First-principles data

A free-standing 2D crystal of MoSSe (No. 58) (3 layers) was studied in HSE06+D3, where its calculated smallest valence-to-conduction band gap at the same k-point equals 2.030 eV. The (11-20) surface plane of Ba2AuN (No. 160) (4.0 Å film) was studied in BEEF-vdW, where its calculated smallest valence-to-conduction band gap at the same k-point equals 0.826 eV. Within HISS, the (100) surface plane of In2Ga3P4As (No. 44) (6.0 Å film) is found to have a calculated smallest valence-to-conduction band gap at the same k-point of 1.612 eV. The (010) surface plane of BiAsS3 (No. 62) (3.8 Å film) was studied in DFT-r2SCAN, where its calculated smallest valence-to-conduction band gap at the same k-point equals 2.446 eV. As measured, GaAl2N3 (alloy, P63mc) has a band gap of 4.87 eV (film, optical transmittance and reflectance). GaAl2N3 (No. 157) was studied in SCAN, where its calculated smallest valence-to-conduction band gap at the same k-point equals 3.903 eV. Within DFT-HSE06, the (11-20) surface plane of Sr2TeBr2 (No. 164) (7.1 Å film) is found to have a calculated smallest valence-to-conduction band gap at the same k-point of 3.072 eV. Within HSE12, FrPbBi (No. 44) is found to have a calculated smallest valence-to-conduction band gap at the same k-point of 1.213 eV. Within DFT-HSE06, the (010) surface plane of SrLaAgSTe2 (No. 63) (21.6 Å film) is found to have a calculated smallest valence-to-conduction band gap at the same k-point of 1.789 eV.